| compound | space group | case | functional | calculated band gap [eV] | experimental value |
|---|---|---|---|---|---|
| RhTeCl | C2/m | sheet, 1 layer | HSE06+D3(BJ) | 2.29 | bulk RhTeCl (C2/m): band gap 0.7 eV (295 K, transmission EELS excitation onset) |
| GaAlBAs3 | Imm2 | (100) surface, 11.3 Å film | HSE03 | 0.40 | - |